Computed values

* Cu3In2AlO6 in C2/m, -1% uniaxial strain along [100]: optB88-vdW (remark: doubtful) m<sub>h</sub>* (harmonic average over directions) 4.259 mₑ
* orthorhombic ordered In<sub>0.5</sub>Al<sub>0.5</sub>N in Pna2<sub>1</sub>, +2% strain applied along the [010] axis: DFT-LDA m<sub>h</sub>* (harmonic average over directions) 0.507 mₑ
* tetragonal Ge1 O8 Si1 Zr2 in I-4, (100) biaxial strain, ε = -2%: DFT (PBE) m<sub>h</sub>* (harmonic average over directions) 1.394 mₑ, strain energy E<sub>s</sub> 9.652 meV per atom, mean biaxial stress (tension positive) -7.294 GPa
* orthorhombic yttrium tantalate in Cmmm: DFT (PBEsol) m<sub>h</sub>* (harmonic average over directions) 2.303 mₑ, G<sub>H</sub> 80.06 GPa, VRH Young's modulus 210.1 GPa, ν<sub>H</sub> 0.312, polycrystalline longitudinal elastic wave velocity v<sub>l</sub> 6.453 km s⁻¹ [measured: YTaO4 (P2/c): Young's modulus 182 GPa (film, nanoindentation)]
* BaSrHfZrO6 in P2/m, at 6 GPa: DFT-LDA m<sub>h</sub>* (harmonic average over directions) 1.200 mₑ
* tetragonal O6 Pb1 Sn1 Ti2 in P4mm, +1.5% biaxial strain in (110), no Poisson relaxation: DFT (PBEsol) m<sub>h</sub>* (harmonic average over directions) 0.495 mₑ, strain energy E<sub>s</sub> 2.792 meV per atom, mean biaxial stress (tension positive) 2.626 GPa
* orthorhombic ordered Sn<sub>0.625</sub>Ge<sub>0.375</sub>O in Imm2: DFT-LDA (remark: doubtful: the gap is so narrow that the bands may be inverted) m<sub>h</sub>* (harmonic average over directions) 1.198 mₑ
* rhombohedral Ge1 Li2 O6 Te1 in R3, (0001) biaxial strain, ε = +1%: PBE+D3(BJ) m<sub>h</sub>* (harmonic average over directions) 2.211 mₑ
* orthorhombic Li1 Na5 S6 in Amm2: WC m<sub>h</sub>* (harmonic average over directions) 0.972 mₑ
* orthorhombic Hf1 O6 Pb2 Ti1 in Amm2: RPBE (remark: doubtful) m<sub>h</sub>* (harmonic average over directions) 0.586 mₑ
* cubic calcium fluoride, [001]–[110] shear strain: +2.25%: revPBE (remark: doubtful) m<sub>h</sub>* (harmonic average over directions) 2.142 mₑ
* monoclinic Lu1 O9 Ta3 in P2<sub>1</sub>/m, -2.25% biaxial strain in (100), no Poisson relaxation: DFT (PBEsol) (remark: doubtful) m<sub>h</sub>* (harmonic average over directions) 1.794 mₑ
* pyrochlore yttrium zirconate, -2.4% biaxial strain in (001), no Poisson relaxation: r2SCAN meta-GGA (remark: doubtful) m<sub>h</sub>* (harmonic average over directions) 0.849 mₑ
* tetragonal Ag1 C1 Cd2 Cl1 in P4/mmm: r2SCAN meta-GGA m<sub>h</sub>* (harmonic average over directions) 0.449 mₑ
* LiZnP in F-43m, +1.5% uniaxial strain along [110]: DFT (PBEsol) m<sub>h</sub>* (harmonic average over directions) 0.220 mₑ, strain energy E<sub>s</sub> 1.316 meV per atom, uniaxial normal stress (compression negative) 1.934 GPa
* TlGeI3 in R3m, +1.6% uniaxial strain along [0001]: r2SCAN meta-GGA m<sub>h</sub>* (harmonic average over directions) 0.221 mₑ, strain energy E<sub>s</sub> 0.168 meV per atom, uniaxial normal stress (compression negative) 0.129 GPa